crystal; symmetry; case; method; remark; ΔH_f [eV/atom]; lab value
SrB₄O₇; Pmn2₁; -; r²SCAN; -; -2.82; formation enthalpy -3332.6 kJ/mol (orthorhombic, 298 K)
Heusler Mn₂VGa; Fm3̄m; -; PBE+D3; -; -0.27; -
RuGa₂; Fddd; -; BLYP; -; -0.22; formation enthalpy -0.425 eV per atom (give or take 0.017, by direct synthesis calorimetry)
chalcopyrite CdGeAs2; I-42d; -; SCAN; -; -0.12; formation enthalpy -64.8 kJ/mol
D024 TiPd₃; P6₃/mmc; -; r²SCAN0; -; -0.76; formation enthalpy -260 kJ/mol (powder, direct synthesis calorimetry)
B2 RhGa; Pm-3m; -; rev-vdW-DF2; -; -0.64; formation enthalpy -146.4 kJ/mol (powder, high-temperature direct synthesis calorimetry)
KIO₄; I4₁/a; -; r²SCAN+D4; -; -0.79; formation enthalpy -467.2 kJ/mol (298 K)
rock salt MgS; -; -; PBE+D3; -; -1.56; formation enthalpy -347.5 kJ/mol
Ruddlesden-Popper Ba₃Zr₂S₇; P4₂/mnm; -; SCAN; -; -2.20; -
FeB-type TiSi; -; using the r²SCAN-relaxed structure; RPA; from hcp Ti; -0.69; formation enthalpy -39.2 kcal/mol (orthorhombic)
rock-salt SrS; Fm-3m; -; vdW-DF2; -; -2.42; formation enthalpy -2.43 eV/atom (293 K)
ScAu; Pm-3m; -; vdW-DF-cx; -; -0.84; formation enthalpy -0.789 eV/atom
RbH₂PO₄; I4̄2d; -; r²SCAN+rVV10; -; -1.99; formation enthalpy -1562.9 kJ/mol (298 K)
URu2Si2; I4/mmm; -; r²SCAN, corrected for spin-orbit coupling; -; -0.84; -
cubic Sb₂O₃; -; -; HSE06; -; -1.28; formation enthalpy -708.8 kJ/mol (cubic, 298 K)
MoOCl₂; C2/m; -; LDA; -; -1.63; formation enthalpy -126 kcal/mol, or -1.37 eV/atom (298 K)